Computed values

DFT (r2SCAN) gives rutile-type ZrO<sub>2</sub> [P4<sub>2</sub>/mnm] a lattice parameter along the a axis of 4.870 Å and a cell parameter along the c axis of 3.260 Å.
r²SCAN+rVV10 predicts that SrMo<sub>2</sub>Si<sub>2</sub>C [P4/mmm] has a DOS near E<sub>F</sub> (about ±0.4 eV) of 0.421 states/eV per atom.
DFT (r2SCAN) gives Re<sub>Ru</sub> in rutile-type RuO<sub>2</sub> (substitution level 1/8) (remark: doubtful: the cells may be in different spin or electronic states, so their differences needn't come from the stated change) a DOS near E<sub>F</sub> (about ±0.4 eV) of 0.426 states/eV per atom, a total spin moment m<sub>s</sub> of the cell of 0.021 μ_B and a max. atomic spin moment m<sub>s</sub> of 0.811 μ_B.
hybrid DFT (HSE06) predicts that Br<sub>Te</sub> in Sc<sub>5</sub>SbTe<sub>4</sub> [I4/m] (substitution level 1/12) has a DOS near E<sub>F</sub> (about ±0.4 eV) of 0.555 states/eV per atom.
As measured, PaO2 (Fm-3m) has a volume of 13.90 Å³/atom (diffraction). PET-OMat-S (machine-learned potential) gives PaO2 [Fm-3m] a volume per atom of 13.6 Å^3/atom.
MS2 gives a neutral In-on-Ga antisite (site 2 of 3) in InGa5P6 [P2] (24-atom cell, from the pure elements) (remark: doubtful: it includes the strain energy of another functional's geometry) a formation enthalpy of 0.54 eV.
hybrid DFT (HSE06) predicts that CoAu<sub>2</sub>AgIn(11-20) surface [P3m1] (4.3 Å thick film) has a calculated band gap of 0.00 eV.
hybrid DFT (HSE06) predicts that Cs<sub>2</sub>SnCl<sub>4</sub>I<sub>2</sub> [I4/mmm] has an electron effective mass of 0.48 m₀.
When undoped AgGaSe2 (I-42d) is measured, the band gap is 1.83 eV. HSEsol gives Ar<sub>i</sub><sup>×</sup> in AgGaSe<sub>2</sub> [P-4m2] (supercell of 32 atoms) a calculated widest DOS gap near the Fermi level E<sub>F</sub> of 0.834 eV and a calculated gap between the highest occupied and lowest unoccupied levels of 0.834 eV.
r²SCAN+rVV10 gives V<sub>In</sub><sup>×</sup> (site 1 of 3) in ordered Sc<sub>0.5</sub>In<sub>0.5</sub>N [P4mm] (48 atoms per supercell, pure elements as reference) (remark: doubtful: it includes the strain energy of another functional's geometry) a formation enthalpy of 5.09 eV.
DFT (PBEsol) gives BaAg2BSe4 [I-42m] a volume per atom of 22.5 Å^3/atom.
AM05 gives In<sub>Zn</sub> in Ba<sub>3</sub>Pd<sub>4</sub>Zn<sub>4</sub> [I-42m] (substitution level 1/12) a DOS near E<sub>F</sub> (about ±0.4 eV) of 0.536 states/eV per atom.
DFT (r2SCAN) predicts that the (110) surface of IrRhAl2 [Fm-3m] (4.2 Å film) has a DOS near E<sub>F</sub> (about ±0.2 eV) of 0.615 states/eV per atom.
r²SCAN+SOC gives ZrInSb<sub>2</sub> [Amm2] a DOS near E<sub>F</sub> (about ±0.2 eV) of 0.299 states/eV per atom and a Fermi-surface average of v<sub>F</sub> of 7.155 10⁵ m/s.
optB88-vdW predicts that Si<sub>Sn</sub> (3-fold site) in Sn<sub>3</sub>O<sub>4</sub> [P2<sub>1</sub>/c] (substitution level 1/12) (remark: doubtful: it includes the strain energy of another functional's geometry) has a substitutional energy of -0.56 eV.
DFT (PBEsol) gives Fe<sub>2</sub>CoNi<sub>3</sub> [Cmmm] a volume per atom of 10.7 Å^3/atom.
r²SCAN+D3(BJ) gives BaPd<sub>2</sub>P<sub>4</sub> [I4/mmm] a DOS near E<sub>F</sub> (about ±0.4 eV) of 0.257 states/eV per atom.
PET-OMat-S (machine-learned potential) predicts that Ba<sub>Sr</sub> (site 1 of 2) in Sr<sub>2</sub>CrN<sub>3</sub> [P-1] (substitution level 1/12) has a substitutional energy of 0.52 eV.
DFT (r2SCAN) gives V<sub>C</sub><sup>×</sup> (site 1 of 2) in Hf<sub>4</sub>Ti<sub>2</sub>Al<sub>3</sub>C<sub>3</sub> [C2/c] (supercell of 24 atoms) an avg. 1NN radial relaxation around the defect (+ outward, − inward) of 0.066 Å and a maximum atomic displacement in the host lattice of 0.104 Å.
N12 predicts that TaNb<sub>2</sub>W<sub>8</sub>(001) surface [C2/m] (20.6 Å thick film) (remark: doubtful: it includes the strain energy of another functional's geometry) has a specific surface energy of 3.77 J/m2.
DFT (PBEsol) gives VZn5Pt3 [Imm2] a DOS near E<sub>F</sub> (about ±0.4 eV) of 0.567 states/eV per atom, a spin polarisation in the vicinity of the Fermi level of 25.20 % and a max. atomic spin moment m<sub>s</sub> of 1.125 μ_B.
HSE12s gives TaVB<sub>4</sub>(11-20) surface [P6/mmm] (7.6 Å thick film) an E<sub>vac</sub> − E<sub>F</sub> of 4.89 eV.
DFT (PBEsol) predicts that Ru<sub>5</sub>Rh [P-6m2] has a volume per atom of 13.3 Å^3/atom.
hybrid DFT (HSE06) predicts that V<sub>Ga</sub><sup>×</sup> (site 1 of 7) in Ga<sub>7</sub>P<sub>3</sub>As<sub>2</sub>Sb<sub>2</sub> [P1] (supercell of 28 atoms) has a calculated widest DOS gap near the Fermi level E<sub>F</sub> of 0.803 eV and a calculated gap between the highest occupied and lowest unoccupied levels of 0.000 eV.
DFT (r2SCAN) gives VMo(110) surface [Pm-3m] (6.4 Å thick film) an E<sub>vac</sub> − E<sub>F</sub> of 4.75 eV.
WC predicts that the (10-10) surface of PtAgBi2 [P-3m1] (11.5 Å film) has a DOS near E<sub>F</sub> (about ±0.2 eV) of 0.426 states/eV per atom.
hybrid DFT (HSE06) predicts that Mn<sub>Al</sub> (next to 6 Al and 6 Co) in Co<sub>2</sub>Al<sub>5</sub> [P6<sub>3</sub>/mmc] (substitution level 1/20) has a DOS near E<sub>F</sub> (about ±0.4 eV) of 0.205 states/eV per atom, a spin polarisation in the vicinity of the Fermi level of -3.53 %, a total spin moment m<sub>s</sub> of the cell of 5.566 μ_B and a max. atomic spin moment m<sub>s</sub> of 3.782 μ_B.
DFT (r2SCAN) gives the (11-20) surface of HfTaCN [R-3m] (7.9 Å film) an E<sub>vac</sub> − E<sub>F</sub> of 3.57 eV.
DFT (r2SCAN) predicts that the (110) surface of ScHfZn2 [Fm-3m] (4.6 Å film) has a specific surface energy of 1.50 J/m2.
optB88-vdW predicts that VSe<sub>2</sub>H [R3m] has a calculated band gap of 0.86 eV.
DFT (r2SCAN) gives Ge<sub>V</sub> in Cu3Au-type VPt<sub>3</sub> (substitution level 1/8) a lattice parameter along the a axis of 3.906 Å, a mean dopant–neighbour distance over the 12 closest atoms of 2.788 Å and a relative variation of the volume per atom of 0.339 %.
r²SCAN+SOC predicts that TaNb<sub>2</sub>(001) surface [I4/mmm] (14.8 Å thick film) has a specific surface energy of 2.42 J/m2.